Simulation summary

Within SCAN, beta-cristobalite AlPO4 [F-43m] is found to have a volume of 17 Å³ per atom. Experiment gives AlPO4 (P3121) a volume of 12.86 Å³/atom (diffraction).

alpha-cristobalite SiO2 [P41212] (+2% biaxial strain in the (100) plane) was studied in non-SCC DFTB (tight binding), where its volume equals 14 Å³ per atom. Experimentally, unstrained SiO2 (P41212) has a volume of 14.27 Å³/atom (296 K, diffraction).

Ag₂O₃ (silver(III) oxide) [Fdd2] (-1.5% uniaxial strain along [001]) was studied in SevenNet-l3i5+D3(BJ) (machine-learned potential), where its volume equals 13 Å³ per atom. Experimentally, unstrained Ag2O3 (Fdd2) has a volume of 12.36 Å³/atom (diffraction).

VCu₄ [C2/m] was studied in HISS (remark: not the ground state), where its volume equals 13 Å³ per atom.